Simulation summary

## MoTe2 (space group P-6m2), +2% biaxial strain in the (0001) plane
DFT (LDA) results
mean atomic volume: 27.6 Å³/atom
lab value: unstrained MoTe2 (P63/mmc): volume 24.96 Å³/atom (diffraction)

## CuGa3P2S2 (space group P-4m2)
r2SCANh results
theoretical minimum direct band gap: 1.711 eV

## Y2AlN3 (space group Immm)
DFT-PBEsol results
lowest zone-center optical phonon frequency (negative if imaginary): -281.6 1/cm

## Au2PdIn (space group I-4m2)
r2SCAN+rVV10 results
remark: doubtful
Fermi velocity averaged over the Fermi surface: 9.377 10⁵ m/s

## TiNb2Mo3 (space group P4/mmm)
DFT (r2SCAN) results
c-axis resistivity–mean free path product: 6.784 10⁻¹⁶ Ω m²

## Mg2ZnSn3O6 (space group Fmm2)
TASK results
remark: doubtful
hole conductivity effective mass (directional harmonic mean): 0.922 m_0

## LiLa2AuO2Se2 (space group P-4m2), +1.6% biaxial strain in the (001) plane
DFT (LDA) results
theoretical minimum direct band gap: 1.220 eV

## Sc3In2Al2N7 (space group R-3m), under biaxial strain of +2% in the (0001) plane, other dimensions fixed
PET-OMat-S (machine-learned potential) results
ΔE vs. the undeformed cell: 13.08 meV per atom
direction-averaged in-plane stress σip (positive for tension): 9.085 GPa

## BaCaZn (space group P4/nmm)
DFT-PBEsol results
lowest zone-center optical phonon frequency (negative if imaginary): 33.19 1/cm
ρab (phonon-limited, 300 K): 39.43 micro-ohm cm
phonon-limited resistivity along the c axis at 300 K: 74.69 micro-ohm cm
λep: 0.488
electron mean free path at 300 K: 4.361 nm

## CaSrMgMoO6 (space group F-43m)
hybrid DFT (HSE06) results
effective mass of electrons: 1.05 m_0

## NaLa2TlTe4 (space group P2/m)
evGW@r2SCAN results
theoretical minimum direct band gap: 2.406 eV

## K2VCl3F (space group Immm)
DFT (r2SCAN) results
remark: not the ground state; doubtful
effective mass of electrons: 0.97 m_0

## rutile GeO2 (space group P42/mnm), +1% uniaxial strain along [001]
SG4 results
theoretical bandgap energy: 1.51 eV
lab value: unstrained GeO2 (rutile, P42/mnm): optical gap 5.35 eV (direct-allowed transition)

## In3Al3N2Sb4 (space group P3m1)
r2SCAN+SOC results
mean atomic volume: 25.2 Å³/atom

## BaAgZn2Ga (space group Imm2)
AM05 results
remark: doubtful: it includes the strain energy of another functional's geometry
enthalpy of formation: -0.22 eV per atom

## MgHgSi2P4 (space group I-4)
GLLB-SC results
effective mass of electrons: 0.27 m_0